Task: estimate the HSE06 result for AlGaYLa (F4̄3m).
Answer: calculated bandgap 0.0 eV

Q: What does PBEsol+SOC give for GaV (Cmcm) (in the TaGa lattice)?
A: The density of states within about 0.2 eV of the Fermi energy is 0.544 states/eV per atom.

Task: estimate the GFN1-xTB (tight binding) result for In₃AlNP₂As (Pm).
Answer: average volume per atom 22 Å³ per atom

Q: What does r²SCAN give for ε-InAu₃ (-1% uniaxial deformation along [001]) (remark: without LO-TO splitting)?
A: The ω_max(Γ) is 153 cm^-1.

Task: estimate the r²SCAN result for Sn₂Si₂CGe₃ (Amm2) (P = 2 GPa).
Answer: wavenumber of the lowest-lying optical phonon at the Brillouin zone centre (negative if imaginary) 47.76 cm^-1

Q: What does mTASK give for AlInCaS₄ (Cmcm)?
A: The electron effective mass m* is 0.40 m_e.

Task: estimate the PBEsol result for ScNaTe₂ (R3̄m).
Answer: ΘD (elastic) 227.9 K

Task: estimate the WC result for SnTi₂ (P6₃/mmc) (remark: doubtful).
Answer: density of states within about 0.2 eV of the Fermi energy 0.564 states/eV per atom

Q: What does rVV10 give for SbN₉ (R3̄) (P = 2 GPa)?
A: The wavenumber of the lowest-lying optical phonon at the Brillouin zone centre (negative if imaginary) is 69.72 cm^-1.

Q: What does PBEsol give for ordered BaS₀.₅Te₀.₅ (R3̄m)?
A: The average volume per atom is 37 Å³ per atom.

Task: estimate the DD-RSH-CAM+SOC result for Cs₂TeSOF₄ (Cm).
Answer: calculated bandgap 5.8 eV

Task: estimate the GFN1-xTB (tight binding) result for InB₃N₄ (P4̄m2).
Answer: elastic stiffness constant C33 343.1 GPa, elastic stiffness constant C44 122.9 GPa, ν_VRH 0.238, longitudinal sound speed in the polycrystalline material 9.513 km/s, S-wave velocity of the polycrystalline material 5.574 km/s and ΘD (elastic) 905.2 K

Task: estimate the CAM-B3LYP result for 2H beta-gallium(II) selenide.
Answer: calculated minimum vertical band gap 4.361 eV
Measurements on it find a smallest direct gap of 1.97 eV (powder, diffuse reflectance).

Task: estimate the PBEsol result for SnLa₂BaO₆ (R3) (+1.5% uniaxial deformation along [0001]).
Answer: total (electronic + ionic) dielectric constant 19

Q: What does r2SCANh give for Sb₂Se₂Te (R3̄m) (-2% uniaxial deformation along [0001])?
A: The calculated bandgap is 0.6 eV.

Task: estimate the vdW-DF-C09 result for Al₂NiLa (Cmcm).
Answer: density of states within about 0.2 eV of the Fermi energy 0.621 states/eV per atom

Q: What does r2SCAN+D3(BJ) give for TiHf₂Sc₆Mg₃ (Cmmm)?
A: The density of states within about 0.4 eV of the Fermi energy is 0.976 states/eV per atom and the alloy formation enthalpy from the P4/mmm parent compounds MgSc₂Hf and MgSc₂Ti is 5.521 meV atom⁻¹.

Q: What does PET-OMAD-S (machine-learned potential) give for delafossite LaCuO2 (R-3m) (-1.2% biaxial strain in the (0001) plane)?
A: The average volume per atom is 18 Å³ per atom.
Experiment gives unstrained LaCuO2 (R-3m) a volume of 18.10 Å³/atom (diffraction).

Q: What does LDA give for FeMnB₂ (Imm2)?
A: The average volume per atom is 8 Å³ per atom.

Q: What does r²SCAN give for Rb₂SnGeSbBi (Cm)?
A: The bulk modulus B is 24 GPa.

Task: estimate the PET-OMat-S (machine-learned potential) result for ordered Cs₀.₅K₀.₅NaTe (P4mm).
Answer: ΔHf -1.0 eV/atom

Task: estimate the HSE06+D3(BJ) result for ordered PtS₀.₅Se₁.₅ (Cm) (P = 2 GPa).
Answer: density of states within about 0.2 eV of the Fermi energy 0.114 states/eV per atom

Task: estimate the LDA result for PdK₂ClBr₃ (Amm2).
Answer: average volume per atom 29 Å³ per atom

Task: estimate the PET-MAD-S 1.6 (machine-learned potential) result for AlMoTi (P6₃/mmc).
Answer: elastic stiffness constant C44 43.64 GPa, ν_VRH 0.294, longitudinal sound speed in the polycrystalline material 6.442 km/s, S-wave velocity of the polycrystalline material 3.481 km/s and ΘD (elastic) 462.9 K